{"compound": "cubic Sr4O3", "space_group": "P-43m", "method": "HSE", "average volume per atom [Å³ per atom]": 26.3}
{"compound": "orthorhombic BaSr2CaO4", "space_group": "Cmmm", "system": "(001) plane strained biaxially by -0.8%", "method": "MS2", "average volume per atom [Å³ per atom]": 17.1}
{"compound": "hexagonal BaPd", "space_group": "P63/mmc", "method": "r²SCAN", "average volume per atom [Å³ per atom]": 31.1}
{"compound": "AlNb2MoW2", "space_group": "C2/m", "method": "HSEsol", "average volume per atom [Å³ per atom]": 15.9}
{"compound": "monoclinic Bi4Te4SeS", "space_group": "P2/m", "method": "rVV10", "average volume per atom [Å³ per atom]": 33.4}
{"compound": "rhombohedral Ga7P2As4Sb", "space_group": "R3m", "method": "r²SCAN", "average volume per atom [Å³ per atom]": 22.8}
{"compound": "tetragonal LaCoAl5", "space_group": "P4/mmm", "method": "MACE-MPA-0 (machine-learned potential)", "average volume per atom [Å³ per atom]": 18.4}
{"compound": "Ni2SnIn", "space_group": "P4/mmm", "method": "OFR2", "average volume per atom [Å³ per atom]": 15.1}
{"compound": "monoclinic Na3Ag2AuF6", "space_group": "C2/m", "method": "LDA", "average volume per atom [Å³ per atom]": 13.6}
{"compound": "monoclinic Cd3PCl3", "space_group": "Pm", "measured": "Cd3PCl3 (P-3m1): volume 25.71 Å³/atom (diffraction)", "method": "HSE", "average volume per atom [Å³ per atom]": 31.6}
{"compound": "tetragonal Rb3KS2", "space_group": "P-4m2", "method": "HSE", "average volume per atom [Å³ per atom]": 38.1}
{"compound": "tetragonal MgMoIr2", "space_group": "P4/mmm", "method": "BLYP", "average volume per atom [Å³ per atom]": 15.8}
{"compound": "monoclinic Mg2CdZnTe4", "space_group": "Cm", "system": "uniaxial strain ∥ [010]: +1.5%", "method": "GGA-PBEsol", "average volume per atom [Å³ per atom]": 32.3}
{"compound": "monoclinic Zr2NiPb", "space_group": "P21/m", "method": "r²SCAN+rVV10", "average volume per atom [Å³ per atom]": 20.5}
{"compound": "orthorhombic Ti4Ta4SiGe3", "space_group": "Amm2", "system": "(100) plane strained biaxially by -2.4%", "method": "r²SCAN", "average volume per atom [Å³ per atom]": 16.3}
{"compound": "rhombohedral BiGaSe3", "space_group": "R3m", "method": "rVV10", "average volume per atom [Å³ per atom]": 26.3}
{"compound": "cubic Ba2MgSeO6", "space_group": "Fm-3m", "method": "MN15", "average volume per atom [Å³ per atom]": 12.4}
{"compound": "Cu3Au-type Pt3In", "system": "(111) plane strained biaxially by +0.8%", "measured": "unstrained Pt3In (Pm-3m): volume 15.86 Å³/atom (diffraction)", "method": "LDA", "average volume per atom [Å³ per atom]": 15.7}
{"compound": "hexagonal CoCu2", "space_group": "P-62m", "method": "GGA-PBEsol", "average volume per atom [Å³ per atom]": 11.2}
{"compound": "orthorhombic Ba6ZrTe3Se5", "space_group": "Fmm2", "method": "r²SCAN", "average volume per atom [Å³ per atom]": 39.7}
{"compound": "monoclinic Ba2MgCdAu4Zn4", "space_group": "C2/m", "method": "HISS", "average volume per atom [Å³ per atom]": 23.0}
{"compound": "monoclinic Sc3H2FBr3I3", "space_group": "Cm", "method": "HSE06+D3(BJ)", "average volume per atom [Å³ per atom]": 21.0}
{"compound": "monoclinic AuInTe4", "space_group": "C2/m", "method": "MS-B86bl", "average volume per atom [Å³ per atom]": 28.4}
{"compound": "hexagonal Sc2Ge", "space_group": "P63/mmc", "method": "r²SCAN", "average volume per atom [Å³ per atom]": 19.5}